First-principles data

- HfW₂Si₂C₅ in R3m: PBEsol volume 12 Å³ per atom
- Zn₅Se₃Te₂ in C2/m: r2SCAN volume 21 Å³ per atom
- C54 titanium digermanide in Fddd, -1.5% [001] uniaxial strain: PET-OMAD-S (machine-learned potential) volume 15 Å³ per atom [experimental value: unstrained TiGe2 (Fddd): volume 15.97 Å³/atom (diffraction)]
- nickel trialuminide in P-1: BEEF-vdW volume 14 Å³ per atom
- KGaSSe in R3m: HSE06+D3(BJ) volume 22 Å³ per atom
- Hf2Pb in I4/mmm: r2SCAN volume 22 Å³ per atom
- WRu in P4/nmm: PBEsol volume 15 Å³ per atom
- CuTaO₃ in R-3: r2SCAN volume 12 Å³ per atom